Computed values

At the sX-LDA level, Rb2AgNbO4 (I-42m) (on the lattice of Rb2KNbO4) shows a calculated direct gap Eg,dir of 3.536 eV.

At the PBEsol level, HfSnO4 (I-4m2, no. 119) shows a lowest ω_opt(Γ) (< 0 if imaginary) of 125.6 cm⁻¹, a directionally averaged lattice thermal conductivity κL at room temperature of 18.53 W/mK, a κL (⊥ c, 300 K) of 22.57 W/mK and an orientation-averaged phonon thermal conductivity at room temperature for isotopically pure material of 18.75 W/mK.

At the PBEsol level, TiAs (titanium arsenide) (P6_3/mmc, no. 194) (under an applied pressure of 7.5 GPa) shows a DOS within ~0.2 eV of EF of 0.378 states/eV per atom.

At the r2SCAN level, MgRuPb2O6 (C2/m, no. 12) (remark: doubtful) shows a bulk modulus of 141 GPa.

At the HSE06 level, HfZr2Ru3 (P4/mmm) (-1.5% uniaxial strain along [001]) shows a lowest ω_opt(Γ) (< 0 if imaginary) of 86.00 cm⁻¹.

Experiment gives TiO2 (P42/mnm) a volume of 10.38 Å³/atom (diffraction). At the TM level, TiO2(B) (C2/m) shows a volume of 12.1 Å^3/atom.

According to r2SCAN, Na2LiRhCl6 (R3, no. 146) (remark: doubtful) has a mh* (harmonic average over directions) of 3.907 m_0.

According to MACE-MPA-0 (machine-learned potential), TlGaAlP3 (P3m1, no. 156) has a volume of 22.9 Å^3/atom.

According to PET-OMAD-S (machine-learned potential), ScAu2Ga (Fm-3m, no. 225) has a ΔHf of -0.64 eV atom⁻¹.

At the B3LYP level, Sr2Sn3O8 (C2/m, no. 12) shows a volume of 15.3 Å^3/atom.

At the r2SCAN level, VGe2 (vanadium digermanide) (I4/mmm, no. 139) ([001]–[110] shear strain: +5.4%) shows a mean nearest-neighbor separation of 2.586 Å, a min. V–1NN distance of 2.586 Å and a maximum first-shell V–neighbour separation r_max of 2.774 Å.

According to PBEsol, Zn2ZrTiN4 (P2/m) has a bulk modulus of 214 GPa.

Experimentally, Cs2PuCl6 (P-3m1) has a formation enthalpy of -466.9 kcal/mol (298 K, solution calorimetry). At the PET-OMat-S (machine-learned potential) level, Cs2PuCl6 (dicesium plutonium hexachloride) (P-3m1, no. 164) shows a ΔHf of -2.15 eV atom⁻¹.

According to PBEsol, TaMoRu4Pt2 (I4/mmm, no. 139) has a DOS within ~0.2 eV of EF of 0.604 states/eV per atom, a modulus of rigidity (Hill average) of 192.3 GPa, a Hill-averaged Young's modulus of 480.1 GPa, a single-crystal elastic constant C11 of 588.8 GPa, a single-crystal elastic constant C12 of 129.5 GPa and a single-crystal elastic constant C13 of 237.9 GPa.

At the HSE06 level, Fe5Pb (P-3m1, no. 164) (remark: without LO-TO splitting) shows a highest optical phonon frequency at Γ of 272 cm⁻¹.

According to r2SCAN-L, CsRb2Ir3Te6 (Cm, no. 8) (remark: doubtful) has an average electron effective mass of 0.30 m_0.

At the HSE06 level, TaPdGeSi (Pmn2_1, no. 31) (remark: without LO-TO splitting) shows a highest optical phonon frequency at Γ of 398 cm⁻¹.

At the r2SCAN level, HfNiP (P-6m2) (+1.2% biaxial strain in the (0001) plane) (remark: without LO-TO splitting) shows a highest optical phonon frequency at Γ of 421 cm⁻¹.

At the vdW-DF-cx level, Mg3CdHgSeTe4 (Cm, no. 8) shows a volume of 32.7 Å^3/atom.

According to PBEsol, zinc-blende SiGe (F-43m, no. 216) (uniaxial [110] strain of +2.25%) has a volume of 21.5 Å^3/atom.

According to rVV10, VNO5 (P4/nmm, no. 129) (remark: doubtful: two programs disagree under rVV10) has an average electron effective mass of 1.54 m_0.

According to GLLB-SC, tetragonal strontium dicarbide ((110) in-plane biaxial strain of +2.4%, no out-of-plane cell relaxation) has a calculated direct gap Eg,dir of 4.573 eV.

According to r2SCAN+D3(BJ), CaMgLaWO6 (Cm, no. 8) has a DOS within ~0.2 eV of EF of 0.393 states/eV per atom.

According to PBEsol, Cu3TaSe4 (copper tantalum selenide) (P-43m, no. 215) has a calculated direct gap Eg,dir of 0.804 eV.

At the r2SCANh level, Mg2SCl2 (R-3m, no. 166) shows a calculated band-gap energy of 5.41 eV.

At the r2SCAN level, InAlBSb3 (Pmn2_1, no. 31) shows a bulk modulus of 59 GPa.

According to PET-MAD-S 1.6 (machine-learned potential), LiBa2AgAs2 (P-6m2) (remark: without LO-TO splitting) has a highest optical phonon frequency at Γ of 337 cm⁻¹.

At the SG4 level, Ba2PtO4 (Cmmm, no. 65) (remark: doubtful) shows an average electron effective mass of 2.73 m_0.

At the BEEF-vdW level, SrPb3Se4 (Cmmm) (remark: without LO-TO splitting) shows a highest optical phonon frequency at Γ of 142 cm⁻¹.

According to r2SCAN, Bi2In2S5O (P1) (-0.75% biaxial strain in the (010) plane) has an energy relative to the unstrained structure of 0.781 meV/atom and an average in-plane stress (tensile positive) of -0.716 GPa.

According to PBEsol+DMFT, SrTiPd2Al (I-4m2, no. 119) (same cell size and shape as SrScPd2Al) has a maximum long-time d-shell magnetic moment in the paramagnetic phase of 0.691 μB, a largest instantaneous d-shell magnetic moment of 1.768 μB and a quasiparticle mass enhancement of 1.375.

At the PBEsol level, Al3PAsSb (C222) shows a bulk modulus of 69 GPa.